Simulation summary

compound; method; volume [Å³/atom]; expt.
CaF2-type CoSi2; GGA-PBEsol; 12; volume = 12.87 Å³/atom (diffraction)